Simulation summary

WC predicts that TiF₂ (space group Fm-3m, No. 225) has a net magnetic moment μ of 0.7 μB/atom.
LDA predicts that zinc blende AlAs (space group F-43m, No. 216) has a CBM effective mass of 0.31 m0. Experiment gives AlAs (F-43m) an electron mass of 0.71 m_e (zinc blende, density-of-states).
LDA gives L12 Pd₃Ti (space group Pm-3m, No. 221) (-0.8% uniaxial strain along [001]) an average v_F of 2.611 10⁵ m/s, an E(ε) − E(0) of 0.543 meV/atom and a uniaxial tensile stress (negative in compression) of -1.580 GPa.
SevenNet-0 (machine-learned potential) gives rhombohedral NaN₃ a min. optical phonon freq. at Γ (imag. as negative) of 143.1 cm-1.
PBEsol gives NiAs-type SnPt (space group P6₃/mmc, No. 194) an atomic volume of 20 A^3/atom. Measurements on SnPt (P63/mmc) find a volume of 19.91 Å³/atom (diffraction).
optB86b-vdW predicts that WAlCN (space group P3m1, No. 156) has a calculated energy gap of 0.0 eV.
PBE gives CsCl-type RuSi (space group Pm-3m) an atomic volume of 13 A^3/atom.
MEAM (force field) predicts that B2 CuPd (space group Pm-3m, No. 221) (-1.5% biaxial strain in the (110) plane) has an E(ε) − E(0) of 4.918 meV/atom and an average in-plane stress (tensile positive) of -4.321 GPa.
PBEsol gives beta-Li₃N (space group P6₃/mmc, No. 194) a min. optical phonon freq. at Γ (imag. as negative) of 231.2 cm-1.
PBEsol predicts that rock salt SiC (space group Fm-3m, No. 225) has an E_form of 0.4 eV atom⁻¹. As measured, SiC (phase not stated) has a formation enthalpy of -15 kcal/mol (298 K).
PET-OMAD-S (machine-learned potential) gives Sn3Si5 (space group P-4m2) a Hill shear modulus of 31.67 GPa, a polycrystalline Young's modulus (Hill) of 81.48 GPa, an elastic constant C11 of 112.2 GPa, an elastic constant C12 of 29.73 GPa, an elastic constant C13 of 48.76 GPa and an elastic constant C33 of 92.93 GPa.
LDA predicts that Ba (space group Fm-3m, No. 225) has an atomic volume of 54 A^3/atom. When Ba (Im-3m) is measured, the volume is 63.44 Å³/atom (300 K, diffraction).
PET-OMAD-S+D3(BJ) (machine-learned potential) gives zinc blende CdTe an isotropic average of the lattice thermal conductivity tensor at 300 K of 6.001 W/(m·K) and a Tr(κ_L)/3 at 300 K with zero isotopic mass variance of 6.150 W/(m·K). In experiments on it, the thermal conductivity is 6.2 W/(m K).
LDA gives LiTi₂ (space group P6₃/mmc, No. 194) (remark: doubtful: it includes the strain energy of another functional's geometry) an E_form of 0.4 eV atom⁻¹.
r2SCAN gives HfNb₂CN₂ (space group I4/mmm, No. 139) a ρ_0λ along c of 13.88 10⁻¹⁶ Ω m².
PBEsol gives NiAgCu2 (space group P4/mmm) a lattice parameter along the a axis of 3.720 Å, a unit-cell parameter c of 3.584 Å, a ρ of 9.835 g/cm^3 and an average nearest-neighbor distance of 2.583 Å.
r2SCAN gives zinc-blende AlP (space group F-43m) a calculated energy gap of 1.9 eV. In the lab, it shows a band gap of 2.4 eV (zincblende, indirect).
rSCAN gives B₂AlAs₃ (space group I-4m2, No. 119) a hole effective mass (harmonic mean over directions) of 0.241 m0.
GW (G0W0@PBE) gives antifluorite Na₂Se (space group Fm-3m, No. 225) (-2% biaxial strain in the (110) plane) a calculated lowest direct band-gap energy E_dir of 3.667 eV.
MS2 gives osbornite (TiN) a density of states within about 0.4 eV of the Fermi energy of 0.401 states/eV per atom.
GW (G0W0@PBE) gives ordered Cd₀.₅Zn₀.₅S (space group P-4m2, No. 115) a calculated lowest direct band-gap energy E_dir of 2.522 eV.
PBEsol gives zinc blende Si₀.₅Ge₀.₅ (space group F-43m, No. 216) a bulk modulus B_0 of 81 GPa.
PBEsol gives InTlS₂-II a calculated lowest direct band-gap energy E_dir of 1.015 eV. As measured, InTlS2 (layered, C2/c) has a smallest direct gap of 2.58 eV (10 K, absorption and reflection spectroscopy).
LDA predicts that Al₂Nb₄CN (space group P-3m1, No. 164) has a calculated energy gap of 0.0 eV.
PBEsol gives Al₄NAs₃ (space group I-42m, No. 121) a calculated energy gap of 0.6 eV.
PBEsol gives ordered Zn₀.₅Hg₀.₅Se (space group P3m1, No. 156) an E_form of -0.4 eV atom⁻¹.
GLLB-SC predicts that Mg₂BaSb₂ (space group P-3m1, No. 164) (on the lattice of BaMg2Bi2) has a CBM effective mass of 0.35 m0.
PBEsol gives rutile SnO2 (space group P42/mnm) (+0.75% biaxial strain in the (001) plane) a hole effective mass (harmonic mean over directions) of 1.413 m0, a Hill shear modulus of 87.30 GPa, a polycrystalline Young's modulus (Hill) of 225.8 GPa, an elastic constant C11 of 219.0 GPa and an elastic constant C12 of 148.6 GPa. As measured, unstrained SnO2 (P42/mnm) has a shear modulus of 101.8 GPa (single crystal, average of measured elastic constants), a Young's modulus of 263 GPa (298 K) and a C11 of 261.7 GPa (single crystal). As measured, unstrained SnO2 (cassiterite (rutile structure), P42/mnm) has a C12 of 177.2 GPa (298 K).
PBEsol gives C15 Pt₂La an intraband plasma frequency ω_p (isotropic average) of 3.022 eV, a directionally averaged resistivity–mean free path product of 24.62 10⁻¹⁶ Ω m², a ν_VRH of 0.309, a longitudinal sound speed in the polycrystalline material of 4.157 km s⁻¹, a transverse sound velocity v_t of the polycrystalline aggregate of 2.187 km s⁻¹ and a Debye temperature derived from elastic moduli of 271.1 K. As measured, it has a Debye temperature of 236 K.
PET-OMAD-S (machine-learned potential) predicts that B27 TiSi has a Hill shear modulus of 96.71 GPa, a polycrystalline Young's modulus (Hill) of 237.4 GPa, a ν_VRH of 0.227, a longitudinal sound speed in the polycrystalline material of 7.939 km s⁻¹, a transverse sound velocity v_t of the polycrystalline aggregate of 4.717 km s⁻¹ and a Debye temperature derived from elastic moduli of 637.6 K. As measured, TiSi (Pnma) has a Young's modulus of 214.84 GPa.
PBEsol gives PtS (space group P4₂/mmc, No. 131) (-0.75% uniaxial strain along [001]) a bulk modulus B_0 of 152 GPa.
GFN1-xTB (tight binding) gives 3C-GaP (at 1 GPa) an atomic volume of 22 A^3/atom. In the lab, GaP (F-43m) at ambient pressure shows a volume of 20.24 Å³/atom (diffraction).